Computed values

| compound | symmetry | system | method | remark | computed electronic band gap [eV] | experimental value |
|---|---|---|---|---|---|---|
| BaLaO6I | P312 | - | HSE | - | 3.78 | - |
| rhombohedral boron nitride | - | +4.5% [1-100]/[11-20] shear strain | LDA | - | 3.72 | unstrained BN (3-layer polytype, R3m): optical gap 5.95 eV (8 K, micro-photoluminescence) |
| CoPt2Cu3 | Pmmm | +1% biaxial strain in the (001) plane | r²SCAN | - | 0.00 | - |
| MnGeSb2O8 | Cmmm | - | rMS-RPBEl | not the ground state | 0.00 | - |
| AgNaIn2Se4 | I-42m | - | GW (G₀W₀@r2SCAN) | - | 1.51 | - |
| CdHgZn2Te4 | Pm | +2.4% biaxial strain in the (001) plane, other dimensions held | r2SCANh | - | 1.07 | - |
| Mg4SSe3 | Amm2 | +2.4% biaxial strain in the (001) plane | HSE | - | 3.50 | - |
| VSeSN3Cl2 | P-1 | - | HSE | - | 1.66 | - |